First-principles data

PBEsol predicts that Nb on the Re site (Nb(Re)) in rhenium(VI) oxide (ReO3) (P6322) (doped at 1 in 6, biaxially strained by +1.5% in the (0001) plane) has a density of states within about 0.4 eV of the Fermi energy of 0.251 states/eV per atom.

LDA predicts that a neutral missing Si atom (v(Si)) (site 2 of 5) in TiSi5C6 (P3m1) (48-site supercell) has a theoretical largest energy gap near the Fermi level of 0.401 eV and a theoretical gap between the highest occupied and lowest unoccupied levels of 0.401 eV.

PBEsol gives As on the Si site (As(Si)) (site 1 of 2) in PdPtSi2 (P21/m) (-3% biaxial strain in the (010) plane (indexed on the ordered cell), 1 in 16) an a of 5.376 Å, a lattice parameter b of 3.715 Å, a c lattice constant of 5.799 Å, an average distance from the dopant site to its 8 nearest neighbors of 2.644 Å and a change in average atomic volume of 0.783 %.

When FeSO4 (Pnma) is measured, the volume is 11.81 Å³/atom (293 K, diffraction). MACE-MPA-0 (machine-learned potential) predicts that alpha-ferrous sulphate (Cmcm) has a cell volume per atom of 12 Å³ per atom.

PBE predicts that SnHfS4 (Imma) (remark: doubtful) has a hole eff. mass (directional harmonic avg.) of 0.463 m0.

PBE gives Pd on the Co site (Pd(Co)) in B2 FeCo (Pm-3m) (doped with 6.25% palladium) a density of states within about 0.4 eV of the Fermi energy of 0.744 states/eV per atom, a spin polarization near the Fermi level of -59.65 %, a net spin magnetic moment per cell of 71.45 μ_B and a max. atomic spin moment m_s of 2.796 μ_B.

r²SCAN gives the (100) surface of NiPtGeSi (Pmn21) (7.1 Å film) a density of states within about 0.2 eV of the Fermi energy of 0.389 states/eV per atom.

In the lab, FeSe (P4/nmm) shows a work function of 5.05 eV (on the (001) face, by laser photoemission, on a cleaved crystal). rev-vdW-DF2 gives a sheet of FeSe (P4/nmm) (1 layer) (remark: doubtful) a work function Φ of 4.6 eV.

RPBE gives TiAlGa2O6 (R3) (remark: doubtful: it includes the strain energy of another functional's geometry) a ΔH_f of -2.1 eV atom⁻¹.

HSE06+D3(BJ) gives a sheet of InS a theoretical largest energy gap near the Fermi level of 2.878 eV and a theoretical gap between the highest occupied and lowest unoccupied levels of 2.878 eV.

r²SCAN predicts that a neutral Si vacancy (site 2 of 4) in TiNbSi4 (Amm2) (30-atom cell) has an average displacement of first-nearest-neighbor atoms away from the defect site of -0.056 Å and a displacement d_max of the most displaced host atom of 0.270 Å.

In experiments on BN (cubic, F-43m), the electron affinity is -0.3 eV. HSE06@PBE predicts that an isolated sheet of r-boron nitride (R3m) (4L) (remark: doubtful) has an EA of 1.3 eV.